Benchmark for ScAg2Al (Fm-3m)

Lattice constant a. In the lab it is 6.564 Å (diffraction). Calculations give 6.511 Å with DFT-PBEsol and 6.61 Å with DFT-PBE.

Volume. Measurements give 17.68 Å³/atom (diffraction). Calculations give 16.68 Å³/atom with DFT (LDA), 17.99 Å³/atom with PET-OMat-S (machine-learned potential), 17.24 Å³/atom with DFT-PBEsol, 17.67 Å³/atom with PET-MAD-S 1.6 (machine-learned potential), 17.64 Å³/atom with DFT-r2SCAN, 18.04 Å³/atom with DFT-PBE, 18.05 Å³/atom with MACE-MPA-0 (machine-learned potential), 17.23 Å³/atom with PET-OMAD-S (machine-learned potential), 17.43 Å³/atom with r2SCAN+rVV10, 17.32 Å³/atom with WC, 18.68 Å³/atom with LAK and 17.37 Å³/atom with revTPSS.